A substitutional In impurity at the Ge site (site 2 of 2) in ordered Ge0.75Si0.25O2 [No. 65] (substitution level 1/6) was studied in PBEsol (remark: doubtful), where its total spin moment ms of the cell equals 0.106 Bohr magnetons and its highest spin moment of any atom equals 0.007 Bohr magnetons. Within PBE, neutral interstitial H in ordered Ge0.8Si0.2 [No. 2] (30-atom supercell) (remark: doubtful) is found to have a total spin moment ms of the cell of 0.138 Bohr magnetons and a highest spin moment of any atom of 0.009 Bohr magnetons. Within PBE, a substitutional Pb impurity at the In site in CuPt-ordered In0.5Al0.5P [No. 160] (substitution level 1/7) is found to have an energy of substitution of 1.63 eV. A (110) film of InP (about 8 Å thick, with As for the outermost P) was studied in PBE, where its calculated lowest direct bandgap equals 0.992 eV. Within r2SCAN, the (11-20) surface of GaAlPAs [P3m1] (7.9 Å film) is found to have a surface energy γ of 0.76 J/m^2. Within PBEsol, a (110) thin film of AuIn2 (approximately 9 Å thick) is found to have an electronic DOS in a window of about ±0.2 eV centered on the Fermi energy of 0.392 states/eV per atom. ferroelectric LiTaO3 [No. 161] was studied in PBEsol, where its V/N equals 10.5 Å3/atom. Experiment gives it a volume of 10.57 Å³/atom (293 K, diffraction). Within PBEsol, Mn3Si [No. 225] (remark: doubtful) is found to have a V/N of 10.8 Å3/atom. When it is measured, the volume is 11.71 Å³/atom (diffraction). A 2D form of GaTe was studied in PW91, where its IP equals 5.36 eV. Within PBE, a 2D form of VCr3O4Cl4 is found to have an average nearest-neighbor distance ⟨dNN⟩ of 2.100 Å, a thickness excluding van der Waals radii of 5.139 Å, a lattice parameter along the a axis of 6.483 Å, a lattice parameter b of 7.708 Å, a mean bond length at the Cr site for 4-fold coordination of 2.014 Å and a mean bond length at the V site for 4-fold coordination of 2.042 Å. The (111) surface of NiSi2 [No. 225] (9.4-Å-thick slab) was studied in LDA (remark: doubtful: it includes the strain energy of another functional's geometry), where its surface energy γ equals 1.28 J/m^2. Within PBE, a neutral Rb vacancy in RbO3Cl [R3m] (35-atom cell) is found to have an average outward movement of the atoms coordinating the defect site of 0.223 Å and a greatest distance moved by any host atom of 0.288 Å. FeB-type TiSi [No. 62] was studied in PBEsol, where its electronic DOS in a window of about ±0.4 eV centered on the Fermi energy equals 0.384 states/eV per atom. In2Ga3AlAs6 [No. 5] was studied in LDA, where its ΔHf equals -0.31 eV/atom. Within PBE, a 2D form of α-GeS (1-layer slab) is found to have an electron affinity χ of 3.28 eV. In the lab, GeS (Pnma) shows an electron affinity of 4.11 eV (photoemission ionisation energy minus band gap). The (001) surface of HfZr2N3 [No. 71] (9.6-Å-thick slab) was studied in PBEsol, where its electronic DOS in a window of about ±0.2 eV centered on the Fermi energy equals 0.364 states/eV per atom. Within PBEsol, the (111) surface of vacancy-ordered double perovskite Rb2SnCl6 (17.5-Å-thick slab) is found to have an IP of 6.88 eV. Within PBEsol, the (100) surface of W2MoSi6 [No. 12] (3.9-Å-thick slab) is found to have an electronic DOS in a window of about ±0.2 eV centered on the Fermi energy of 1.209 states/eV per atom. Within PBEsol, the (110) surface of CrFeNiCu [No. 99] (5.2-Å-thick slab) (remark: doubtful) is found to have an electronic DOS in a window of about ±0.2 eV centered on the Fermi energy of 0.961 states/eV per atom, a spin polarisation near the Fermi level of -27.66 % and a highest spin moment of any atom of 2.865 Bohr magnetons. The (100) surface of ordered Mg0.5Zn0.5O [No. 31] (6.5-Å-thick slab) was studied in PBEsol, where its surface energy γ equals 1.24 J/m^2. Within PBEsol, a substitutional Ga impurity at the Co site (next to 6 Co, 3 Fe and 3 Ni) in FeCo4Ni3 [No. 156] (6.25% Ga substitution) is found to have an electronic DOS in a window of about ±0.4 eV centered on the Fermi energy of 1.279 states/eV per atom, a spin polarisation near the Fermi level of -41.05 %, a total spin moment ms of the cell of 37.29 Bohr magnetons and a highest spin moment of any atom of 1.758 Bohr magnetons. ordered Sn0.125Si0.375Ge0.5 [No. 215] was studied in LDA, where its V/N equals 22.1 Å3/atom. Neutral antisite Ni on the As sublattice in pyrite-type NiAs2 (arsenic-rich, 24 atoms/cell) was studied in PBE, where its ΔEf equals 2.23 eV. The (11-20) surface of GaAl2As3 [No. 156] (10.0-Å-thick slab) was studied in HSE06@PBE, where its calculated band gap equals 1.36 eV. Within MACE-MPA-0 (machine-learned potential), K4ZnAsP [No. 160] is found to have a Debye temperature derived from elastic moduli of 189.9 K. A substitutional Sb impurity at the Ge site in WMoGe2Si2 [No. 65] (substitution level 1/12) was studied in r2SCAN, where its energy of substitution equals 1.60 eV. ZnCdRh4O8 [No. 216] was studied in LDA, where its incompressibility equals 216 GPa. Y substituting for La in LaTiNO2 [I212121] (1 in 6) was studied in r2SCAN, where its lattice parameter along the a axis equals 5.601 Å, its lattice parameter b equals 5.610 Å, its c equals 7.764 Å, its average of the 5 shortest interatomic distances from the doping site equals 2.369 Å and its volumetric strain based on volume per atom equals -0.894 %. A substitutional Ge impurity at the P site in TiPBr [No. 156] (substitution level 1/9) was studied in r2SCAN+D3(BJ), where its lattice parameter along the a axis equals 3.525 Å, its c equals 6.075 Å, its average of the 3 shortest interatomic distances from the doping site equals 2.569 Å and its volumetric strain based on volume per atom equals -0.213 %. Neutral antisite Zn on the As sublattice (8-fold site) in KZn4As3 [No. 123] (32-atom supercell) was studied in PBEsol, where its calculated energy gap between occupied and unoccupied states equals 0.000 eV. Within PBEsol, the (11-20) surface of ScAlN2 [R-3m] (6.1 Å film) is found to have an electron affinity χ of 2.66 eV. Within PET-OMat-S (machine-learned potential), HfTa2C3 [No. 164] is found to have an elastic constant C44 of 217.4 GPa and a VRH Poisson's ratio of 0.228.